crystal	symmetry	system	theory	remark	result	experiment
Cs2SnI6	Fm-3m	-	r2SCAN0	-	calculated Eg (direct) 1.592 eV	-
InFe3O6	R3, No. 146	-	DFT (LDA)	doubtful: it includes the strain energy of another functional's geometry	formation energy from the elements -1.56 eV/atom	-
WPI	-	two-dimensional (2D) nanosheet	WC	-	N(E) within ~0.2 eV of EF 0.582 states/eV per atom	-
LuYSi2O7	C2/c, No. 15	-	SevenNet-l3i5 (machine-learned potential)	-	formation energy from the elements -3.25 eV/atom	-
MnFeNi2	P4/mmm, No. 123	(001)-plane biaxial strain: -3%	DFT-PBEsol	-	average volume per atom 10.5 Å³/atom	-
Ga6TeSe2S3	-	two-dimensional (2D) nanosheet, +1.6% uniaxial strain along the shortest lattice vector	PET-OMat-S (machine-learned potential)	-	strain-induced change in total energy 1.609 meV atom⁻¹; uniaxial membrane stress (negative in compression) 1.012 N/m	-
Fe2CoNi	I-4m2, No. 119	-	PET-OMat-S (machine-learned potential)	-	average volume per atom 11.3 Å³/atom	-
Sn3CO8	C2, No. 5	-	RPBE	-	hole effective mass mh* harmonically averaged over directions 3.211 m_0	-
SnGe3Se3Te	Pm	-4.5% biaxial strain in the (001) plane	rev-vdW-DF2	-	maximum first-shell bond length around selenium 3.014 Å; lattice strain Δd/d0 of the (001) planes 3.497 %	-
ZrVTe8	P422, No. 89	-1% axial strain in the [110] direction	DFT-PBEsol	-	net spin moment 0.07 μB/atom	-
niobium disulphide (NbS2)	-	two-dimensional (2D) nanosheet, under an in-plane biaxial strain of +1.5%	DFT-PBEsol	without LO-TO splitting	maximum zone-center phonon frequency (no LO-TO splitting) 376 cm-1	-
Ta2NbSi6	C222, No. 21	(001) in-plane biaxial strain of +2%, no out-of-plane cell relaxation	DFT (r2SCAN)	-	mean NN distance 2.582 Å; minimum distance from Si to its nearest neighbors 2.562 Å; maximum first-shell bond length around silicon 2.903 Å	-
Ca2TiGeN4	I-4, No. 82	(001)-plane biaxial strain: -2%	DFT-PBEsol	-	strain-induced change in total energy 3.688 meV atom⁻¹; average in-plane normal stress (+ tensile, − compressive) -1.935 GPa	-
PtPdTe4	P2/m, No. 10	-	DFT (LDA)	doubtful: it includes the strain energy of another functional's geometry	formation energy from the elements -0.38 eV/atom	-
SrSnHf2O6	P4/mmm	-	DFT-PBEsol	-	density ρ 7.971 g cm⁻³; mean NN distance 2.214 Å; unit cell dimension a 4.094 Å; c-axis lattice parameter 8.193 Å; average Sn-site bond length (12 nearest neighbors) 2.915 Å	-
Ruddlesden-Popper strontium orthotitanate	-	pressure: 5 GPa	DFT-PBE	-	average volume per atom 13.5 Å³/atom	Sr2TiO4 (I4/mmm) at ambient pressure: volume 13.58 Å³/atom (diffraction)
HfTi3O8	C2/m	-	optB86b-vdW	-	calculated Eg (direct) 1.902 eV	-
Sc2Ni2Sn	P4/mbm	-	PET-OMAD-S (machine-learned potential)	-	average volume per atom 16.4 Å³/atom	volume 17.00 Å³/atom (diffraction)
bismuth antimonate (BiSbO4)	Cmmm, No. 65	-	DFT-PBEsol	-	maximum first-shell bond length around bismuth 2.389 Å	-
Nb3VCN3	Pmm2, No. 25	-2% axial strain in the [010] direction	PET-OMAD-S (machine-learned potential)	-	average volume per atom 10.1 Å³/atom	-
Li4AlTaO6	Amm2, No. 38	(100)-plane biaxial strain: +3%	PBE0@PBE	-	calculated Eg (direct) 6.426 eV	-
Ti3Pd4NiSi8	Pm, No. 6	-	DFT-PBE	-	minimum distance from Si to its nearest neighbors 2.349 Å; maximum first-shell bond length around silicon 3.000 Å	-
GaAlSb2	Cm, No. 8	(001)-plane biaxial strain: -1%	AM05	-	N(E) within ~0.2 eV of EF 0.386 states/eV per atom; strain-induced change in total energy 1.649 meV atom⁻¹; average in-plane normal stress (+ tensile, − compressive) -1.210 GPa	-
Hf3Co3Ge2Si	P-6, No. 174	-	MACE-MPA-0 (machine-learned potential)	-	formation energy from the elements -0.70 eV/atom	-
Sb4S3Se3	-	two-dimensional (2D) nanosheet, under an in-plane biaxial strain of +2%	PET-MAD-S 1.6+D3(BJ) (machine-learned potential)	-	strain-induced change in total energy 3.894 meV atom⁻¹; average in-plane stress σ2D (+ tensile, − compressive) 0.788 N/m	-
titanium mononitride (TiN)	-	-	DFT-PBEsol	without LO-TO splitting	maximum zone-center phonon frequency (no LO-TO splitting) 535 cm-1	-
C54 titanium disilicide	-	-	DFT (LDA)	-	N(E) within ~0.2 eV of EF 0.362 states/eV per atom	-
Fe7Co	Im-3m, No. 229	(001) in-plane biaxial strain of +2.4%, no out-of-plane cell relaxation	DFT-PBEsol	-	N(E) within ~0.2 eV of EF 0.776 states/eV per atom; degree of spin polarisation around EF 27.16 %; maximum spin magnetic moment on a single atom 2.428 Bohr magnetons; average in-plane normal stress (+ tensile, − compressive) 10.25 GPa	-
BiAlO3	R3m	+0.5% biaxial strain in the (0001) plane	PET-OMat-S (machine-learned potential)	-	strain-induced change in total energy 0.621 meV atom⁻¹; average in-plane normal stress (+ tensile, − compressive) 1.715 GPa	-
Sn2Cd4Se3Te3	P3m1	-	PET-OMAD-S (machine-learned potential)	without LO-TO splitting	maximum zone-center phonon frequency (no LO-TO splitting) 181 cm-1	-
AgCu7O4	P2/m, No. 10	-	WC	-	formation energy from the elements -0.31 eV/atom	-
LiBeP	P4/nmm	+1% biaxial strain in the (001) plane	GW (G₀W₀@LDA)	-	calculated energy gap 2.05 eV	-